First-principles data

[HSE06@PBE] TaNO [C2/m], +3% isotropic strain within the (001) plane: calculated direct gap E_g,dir = 3.666 eV; vs measured: unstrained TaNO (C2/m): smallest direct gap = 2.59 eV (powder, optical)
[DFT (PBEsol)] Na2SrGeS4 [I-42m], [001] axis strained uniaxially by -3%: calculated direct gap E_g,dir = 2.495 eV; vs measured: unstrained Na2SrGeS4 (R3c): band gap = 3.8 eV (powder, optical absorption edge)
[HSE06@PBE] ordered WS0.75Se1.25 [P3m1], +2% isotropic strain within the (0001) plane: calculated direct gap E_g,dir = 1.134 eV
[revTPSS] Ga2InB3N6 [P3m1]: calculated direct gap E_g,dir = 0.382 eV
[rSCAN] K2PtC2 [P-3m1]: calculated direct gap E_g,dir = 1.042 eV
[B3LYP] MgO, [111] axis strained uniaxially by +3%: calculated direct gap E_g,dir = 6.334 eV; vs measured: unstrained MgO (Fm-3m): band gap = 7.7 eV (approximate)
[HSE06@PBE] rutile-type CaBr2: calculated direct gap E_g,dir = 5.688 eV
[WC] ordered Ga0.5Al0.5N [Pmn2_1], [100] axis strained uniaxially by -1.2%: calculated direct gap E_g,dir = 2.753 eV